Crystal, Space group, System, Method, Result, experiment
tetragonal HfTa2N, #129, compare: mixture, RPBE, RPBE equilibrium volume 15.58 Å³ per atom; RPBE enthalpy of formation ΔHf at 0 K -0.706 eV/atom, -
Y3HfIr4, P4/mmm, compare: mixture, RPBE, RPBE equilibrium volume 20.01 Å³ per atom; RPBE enthalpy of formation ΔHf at 0 K -0.818 eV/atom, -
hexagonal close-packed lutetium, -, compare: elements, RPBE, RPBE equilibrium volume 30.44 Å³ per atom; RPBE enthalpy of formation ΔHf at 0 K 0.000 eV/atom; maximum atomic moment m_max at the RPBE level 0.00 μ_B, volume 29.50 Å³/atom (diffraction)